First-principles data

According to MACE-MPA-0 (machine-learned potential), In2O3 (space group Pbcn) (+4.5% shear strain between [010] and [100]) has a ΔE vs. the undeformed cell of 5.744 meV atom⁻¹ and a shearing stress (τ) of 3.188 GPa.
At the PBE level, TiSiO4 (space group Cmmm) (+1% biaxial strain in the (010) plane) (remark: without LO-TO splitting) shows a highest phonon wavenumber at q = 0 (without LO–TO splitting) of 814 cm-1.
At the PBE+D3(BJ) level, WNbS3Te (space group P-6m2, No. 187) (uniaxially strained by -1.6% along [11-20]) shows a unit cell dimension a of 3.247 angstrom, a c of 25.42 angstrom, a volumetric mass density of 7.239 g/cm³, a mean distance to the closest neighbouring atom of 2.521 angstrom, a shortest Nb nearest-neighbour distance of 2.446 angstrom and a longest Nb–X distance (X = first-shell neighbor) of 2.808 angstrom.
According to PBEsol, AuCuIn8 (space group C222, No. 21) ((001) in-plane biaxial strain of -1.5%) has a half-trace of the in-plane stress tensor (compression negative) of -1.543 GPa.
At the PBE level, TaNb5N6 (space group Pmm2, No. 25) shows a volume per atom of 10.9 Å3/atom.
According to PBEsol, CuZn2AlS4 (space group I-42m) has a volumetric mass density of 3.879 g/cm³, a mean distance to the closest neighbouring atom of 2.285 angstrom, a unit cell dimension a of 5.313 angstrom, a c of 10.60 angstrom and an average distance from the Al site to its 4 nearest neighbors of 2.270 angstrom.
At the r²SCAN level, Ga3AsSb2 (space group I-4m2, No. 119) (uniaxially strained by -2.4% along [001]) (remark: doubtful: the differences between the cells may be largely numerical noise or rounding) shows a lowest optical-branch frequency at the BZ center (negative for an imaginary mode) of 45.63 cm-1.
According to GW (G0W0 from PBEsol), cinnabar mercuric telluride has a theoretical smallest valence-to-conduction band gap at the same k-point of 1.208 eV. When HgTe (F-43m) is measured, the band gap is 0.0 eV (300 K).
At the B3PW91 level, SnSi3CGe3 (space group Cm, No. 8) shows a theoretical band gap of 1.04 eV.
At the GW (G0W0 from PBE) level, ordered Zr0.5Hf0.5O2 (space group P-4m2, No. 115) (+2% equibiaxial strain in (001), other strain components zero) shows a theoretical smallest valence-to-conduction band gap at the same k-point of 5.599 eV.
According to PBE, a 2D sheet of CoMoS2Se2 (uniaxially strained in-plane by -3%, normal to a shortest lattice vector) has a unit cell dimension a of 3.197 angstrom, a length of lattice vector b of 5.657 angstrom, a mean distance to the closest neighbouring atom of 2.345 angstrom, a thickness t measured between outermost atomic centres of 3.213 angstrom, a shortest Co nearest-neighbour distance of 2.257 angstrom and a longest Co–X distance (X = first-shell neighbor) of 2.459 angstrom.
At the GFN1-xTB (tight binding) level, Ti5SiN8 (space group I-4) (remark: without LO-TO splitting) shows a highest phonon wavenumber at q = 0 (without LO–TO splitting) of 804 cm-1.
According to PBEsol+U, La2FeAlO6 (space group Fm-3m) has a theoretical band gap of 2.15 eV.
According to PBE, Mg2TiSiO6 (space group R3, No. 146) has a theoretical band gap of 3.40 eV.
At the PET-MAD-S 1.6 (machine-learned potential) level, ordered Na1.5Li1.5P (space group P3m1, No. 156) shows an incompressibility of 30 GPa.
According to PBE, VZn3 (space group Pm-3m, No. 221) ((001) in-plane biaxial strain of -1.5%) has a lowest optical-branch frequency at the BZ center (negative for an imaginary mode) of 149.8 cm-1.
According to PBE, a 2D sheet of GeBi2Te4 has a unit cell dimension a of 4.345 angstrom, a mean distance to the closest neighbouring atom of 3.041 angstrom, a thickness t measured between outermost atomic centres of 11.35 angstrom, a shortest Ge nearest-neighbour distance of 2.861 angstrom and a longest Ge–X distance (X = first-shell neighbor) of 2.861 angstrom.
According to PBE0@PBE, lithium metasilicate (Li2SiO3) (space group Cmc21, No. 36) (-3.6% equibiaxial strain in (001), other strain components zero) has a theoretical band gap of 8.40 eV.
At the PET-OMat-S (machine-learned potential) level, InAgBr2 (space group R3m, No. 160) (at 1 GPa) shows a volume per atom of 36.3 Å3/atom.
According to PET-OMat-S (machine-learned potential), SbGaPAs (space group P3m1, No. 156) has a C11 of 93.01 GPa, a C12 of 29.18 GPa, a C13 of 4.85 GPa, a C33 of 17.10 GPa and a C44 of -5.03 GPa.
At the SevenNet-l3i5 (machine-learned potential) level, CsHfBr3 (space group P63/mmc, No. 194) shows a volume per atom of 35.7 Å3/atom.
According to PBEsol+D3(BJ), clinopyroxene magnesium metagermanate (at 4.5 GPa) has a volume per atom of 10.5 Å3/atom. As measured, MgGeO3 (C2/c) at ambient pressure has a volume of 10.88 Å³/atom (293 K, diffraction).
According to PBE, In2Ga3AlP6 (space group Cm, No. 8) has a direction-averaged hole mass mh (harmonic mean) of 0.202 m_0.
According to PBEsol, TiGe2O6 (space group C2, No. 5) has a me* of 1.32 m_0.